DFT results

At the HSE06@PBE level, Zn$_{3}$CdSe$_{2}$STe (Cmm2) shows a theoretical electronic band gap of 1.63 eV. According to PBE, rock-salt sodium fluoride has a theoretical electronic band gap of 6.32 eV. In experiments on it, the band gap is 11.6 eV (NaCl structure). At the HSE06 level, a (010) slab of orthorhombic vanadia (Pmmn) (17.5 Å thin film) shows a theoretical electronic band gap of 2.39 eV. Measurements on bulk V2O5 (orthorhombic alpha-V2O5, Pmmn) find an optical gap of 2.47 eV (powder, UV-Vis absorption). At the PBE+D3(BJ) level, a (11-20) slab of Ga$_{2}$TeSe (R-3m) (7.9 Å thin film) shows a theoretical electronic band gap of 0.00 eV. In experiments on GaTe0.5Se0.5 (alloy, monoclinic, C2/m), the band gap is 1.8 eV (nanostructure, photoluminescence). According to HSE06@PBE, a (0001)-oriented film of gallia (ca. 9 Å thick) has a theoretical electronic band gap of 4.31 eV. At the PBE0@PBE level, the (0001) surface of α-quartz BeF2 (P3121) (8.7 Å film) shows a theoretical electronic band gap of 10.23 eV. At the HSE06 level, VTaSc$_{2}$O$_{8}$ (I-4) shows a theoretical electronic band gap of 4.01 eV. At the LDA level, AlIn$_{2}$ScYN$_{5}$ (Imm2) shows a theoretical electronic band gap of 1.47 eV. At the HSE06@PBE level, an atomically thin sheet of AlAuSe$_{2}$ (Pmn2$_{1}$) (2 monolayers) shows a theoretical electronic band gap of 1.21 eV. According to HSE06, Rb2Tl2BrCl5 (I4mm) has a theoretical electronic band gap of 1.41 eV. At the B3LYP level, zirconium orthosilicate (P2) shows a theoretical electronic band gap of 6.54 eV. Experimentally, ZrSiO4 (I41/amd) has a band gap of 7.1 eV (estimate from synchrotron-excited luminescence spectra). At the HSE06@PBE level, a (11-20) slab of In$_{2}$PAs (P3m1) (4.2 Å thin film) shows a theoretical electronic band gap of 2.49 eV. According to HSE06, an atomically thin sheet of r-boron nitride (1-layer-thick film) has a theoretical electronic band gap of 5.62 eV. When BN (R3m) is measured, the optical gap is 6.15 eV (film, 1 layer, 4 K, deep-UV reflectance contrast). According to LAK, a (11-20) slab of SnSiGe$_{2}$ (R3m) (4.2 Å thick hydrogen-passivated film) has a theoretical electronic band gap of 2.29 eV. According to LDA, hexagonal zinc telluride (P6$_{3}$mc) has a theoretical electronic band gap of 1.14 eV. Experiment gives ZnTe (P63mc) a band gap of 2.3 eV (nanostructure, micro-photoluminescence of single nanowires at room temperature). At the LAK level, Ni$_{5}$Fe$_{3}$ (Amm2) shows a theoretical electronic band gap of 0.00 eV. At the PBEsol level, W$_{4}$CdZnMg$_{2}$O$_{16}$ (C2) shows a theoretical electronic band gap of 3.10 eV. At the PBEsol level, GaInLa$_{2}$O$_{6}$ (R-3) shows a theoretical electronic band gap of 3.33 eV. At the r²SCAN level, ZrHfCa$_{2}$S$_{6}$ (R3) shows a theoretical electronic band gap of 1.94 eV. According to PBEsol, the (110) surface of SnGe (F-43m) (8.6 Å film, hydrogen-capped) has a theoretical electronic band gap of 0.69 eV. According to HSE06@PBE, 2H-tungsten disulphide has a theoretical electronic band gap of 1.46 eV. As measured, it has a band gap of 1.4 eV (2H, bulk, indirect). At the PBEsol level, Cu$_{3}$Ca$_{2}$O$_{5}$ (Immm) shows a theoretical electronic band gap of 0.00 eV. At the HSE06 level, Bi$_{3}$SbSe$_{3}$Te$_{3}$ (Pm) shows a theoretical electronic band gap of 0.37 eV. At the HSE06 level, TaNbO5 (Amm2) shows a theoretical electronic band gap of 2.95 eV. At the HSE06 level, an atomically thin sheet of indium(II) telluride (R3m) (2 monolayers) shows a theoretical electronic band gap of 1.61 eV. As measured, InTe (P63/mmc) has a band gap of 1.8 eV (film, 2 layers, scanning tunnelling spectroscopy). At the r²SCAN level, an atomically thin sheet of SnGeS$_{4}$ (I4$_{1}$/a) (2 monolayers) shows a theoretical electronic band gap of 1.60 eV. At the PBE+D3(BJ) level, Ga$_{9}$In$_{3}$Te$_{2}$SeS$_{9}$ (P31m) shows a theoretical electronic band gap of 0.84 eV. At the HSE06+D3(BJ) level, WSTe (R3m) shows a theoretical electronic band gap of 0.91 eV. According to PBE0@PBE, a (010) slab of AlInN$_{2}$ (Pmc2$_{1}$) (11.6 Å thin film) has a theoretical electronic band gap of 2.66 eV. As measured, Al0.5In0.5N (alloy, wurtzite, P63mc) has an optical gap of 2.56 eV (film, sputtered on sapphire, degenerate n-type 10^20-10^21 cm-3, Burstein-Moss shifted). At the HSE06@PBE level, the (010) surface of SnS (Pnma) (6.0 Å film) shows a theoretical electronic band gap of 1.13 eV. Experimentally, bulk SnS (Pnma) has a band gap of 1.01 eV (powder, diffuse reflectance spectroscopy). At the PBEsol level, a (100) slab of cristobalite silicon dioxide (P4$_{1}$2$_{1}$2) (5.0 Å thin film) shows a theoretical electronic band gap of 5.68 eV. Experiment gives bulk SiO2 (amorphous, fused silica) a band gap of 9.0 eV (298 K). At the HSE06@PBE level, KO$_{3}$Cl phase II shows a theoretical electronic band gap of 6.73 eV. Measurements on KO3Cl (P21/m) find a band gap of 8.0 eV (reflection and photoemission yield spectra).